{"formula": "LaCuSe2", "sg": "R-3m, #166", "xc": "HSE06", "calculated band gap [eV]": 2.99}
{"formula": "Li3CrMo2O6", "sg": "C2/m", "xc": "HSE06", "remark": "not the ground state; doubtful", "largest spin moment on one atom [μB]": 2.699}
{"formula": "LaGe2Al2", "sg": "I4/mmm", "xc": "PBEsol", "volume [Å³/atom]": 20.0, "expt.": "LaGe2Al2 (P-3m1): volume 22.43 Å³/atom (diffraction)"}
{"formula": "MgSc2HfO6", "sg": "R3", "xc": "vdW-DF2", "remark": "doubtful", "hole mass (harmonic mean over directions) [m_e]": 2.780}